{"formula": "Li4Be3B3(332) surface", "sg": "Im-3m", "xc": "r²SCAN", "γ_surf [J m⁻²]": 0.72}
{"formula": "Ba7SrCaSi12O15(CN2)6N8", "sg": "P1", "xc": "PBE0", "calculated E_gap [eV]": 5.60}
{"formula": "Cs2PbGe", "sg": "I41cd", "xc": "r2SCAN+rVV10", "ρ_calc [g cm⁻³]": 5.35, "signed distance to the hull of all other phases (positive above) [meV per atom]": 41, "energy of cohesion [eV atom⁻¹]": 2.51}
{"formula": "Zr3B4N(01-15) surface", "sg": "R-3m", "xc": "PBEsol", "γ_surf [J m⁻²]": 2.86}
{"formula": "Li2ZrS3", "sg": "C2/m", "xc": "r²SCAN", "remark": "without LO-TO splitting", "ω_max(Γ) [1/cm]": 355}
{"formula": "AlTa2O6(110) surface", "sg": "P42/mnm", "xc": "r2SCAN+rVV10", "γ_surf [J m⁻²]": 1.15}
{"formula": "Rb6MnInO6", "sg": "P-1", "xc": "r2SCAN+U", "remark": "without scattering by spins", "BTE-calculated LTC along the a axis at 300 K using r2SCAN+U [W/m·K]": 0.82, "lattice thermal conductivity along the b axis at 300 K (BTE, r2SCAN+U) [W/m·K]": 0.57, "phonon thermal conductivity in the c direction at 300 K from the BTE with r2SCAN+U force constants [W/m·K]": 0.69, "r2SCAN+U Boltzmann-transport lattice thermal conductivity κl along the highest-κ direction at 300 K [W/m·K]": 0.92, "orientation-averaged κph at 300 K with all elements monoisotopic (Boltzmann transport, r2SCAN with a Hubbard U correction) [W/m·K]": 0.71}
{"formula": "Th3PaC4", "sg": "R-3m", "case": "spin-orbit: if heavy", "xc": "Eliashberg theory (on r2SCAN's linear response, with PBEsol's spin-orbit correction)", "r2SCAN superconducting transition temperature from isotropic Eliashberg theory including any spin-orbit correction [K]": 2.8, "r2SCAN superconducting critical temperature from the anisotropic Eliashberg equations with any spin–orbit coupling (SOC) correction applied [K]": 2.5, "dimensionless e-ph coupling constant": 0.53, "Allen–Dynes logarithmic average frequency [meV]": 28.1, "linear specific heat coefficient γel (r2SCAN, incl. any SOC correction) [mJ/(mol K²)]": 9.97, "clean-limit λL (r2SCAN, SOC-corrected where applicable) [nm]": 86}
{"formula": "Pb2I3Cl", "sg": "Pmn21", "xc": "HSE06", "calculated E_gap [eV]": 3.19}
{"formula": "SrB2O4", "sg": "Pbca", "xc": "r²SCAN", "net magnetization [μ_B/atom]": 0.00}
{"formula": "As2TeO8", "sg": "P21/c", "xc": "AMSET (on r2SCAN's bands)", "μe in the photodiode [cm²/Vs]": 74.6, "μp in the photodiode [cm²/Vs]": 4.5}
{"formula": "K4Na3LiSi8", "sg": "P21/c", "xc": "HSE06", "calculated Eg^dir [eV]": 1.91}
{"formula": "Rb2GaAlSn4", "sg": "P21", "xc": "AMSET without the carriers' screening of phonons (r2SCAN's bands fitted to HSE06's, with spin-orbit coupling)", "hole drift mobility μ computed using AMSET at a carrier density of 10¹⁹ cm⁻³ and 600 K [cm²/Vs]": 69}
{"formula": "Ni5Al6O14", "sg": "P-1", "xc": "r²SCAN", "cell volume per atom [A^3/atom]": 9.2}
{"formula": "Ti2Nb3Co4CuGe5", "sg": "Pnma", "xc": "HSE06", "calculated E_gap [eV]": 0.00}
{"formula": "TiVC2(100) surface", "sg": "Fd-3m", "xc": "r²SCAN", "electron work function [eV]": 4.07}
{"formula": "Tb3Au5Zn6(130) surface", "sg": "Immm", "xc": "r²SCAN", "γ_surf [J m⁻²]": 1.22}
{"formula": "Li2BaY2Sc2Te6", "sg": "R-3m", "xc": "r2SCAN, for the best-conducting or the mean polarisation", "remark": "above a zero of ε1 at 1.75 eV that is too damped to count", "Epl of the lowest plasmon mode (best-conducting or average polarization) [eV]": 14.23}
{"formula": "Li2TiO3", "sg": "R-3c", "xc": "HSE06", "cell volume per atom [A^3/atom]": 8.3, "measured": "Li2TiO3 (C2/c): volume = 8.86 Å³/atom (diffraction)"}
{"formula": "NH4In4Br5", "sg": "Cmm2", "xc": "r2SCAN+rVV10", "net magnetization [μ_B/atom]": 0.00}
{"formula": "AgAl2SbTe2", "sg": "I-4m2", "xc": "DD-r2SCANH with spin-orbit coupling", "calculated E_gap [eV]": 1.42}
{"formula": "WS4", "sg": "Ibam", "xc": "r2SCAN+rVV10", "ρ_calc [g cm⁻³]": 5.03, "signed distance to the hull of all other phases (positive above) [meV per atom]": 346, "energy of cohesion [eV atom⁻¹]": 4.34, "total DOS at the Fermi energy [per eV per atom]": 0.42}
{"formula": "LaMgZnNbN4", "sg": "P1", "xc": "HSE06", "calculated Eg^dir [eV]": 3.44, "calculated electronic band gap Eg with SOC included [eV]": 2.98}
{"formula": "ZnAl2SnN4", "sg": "Pc", "xc": "HSE06", "valence band complexity factor Nv*K* from HSE06": 1.8, "hole mass mh along the lowest-mass direction with the HSE06 hybrid functional [m₀]": 1.94, "maximum effective mass of holes over all directions with the HSE06 hybrid functional [m₀]": 2.50, "minimum vertical separation between the two highest valence bands near the VBM (HSE06) [eV]": 0.01, "assured hole Fermi surface complexity factor (HSE06)": 1.8, "assured HSE06 hole DOS effective mass [m₀]": 3.20}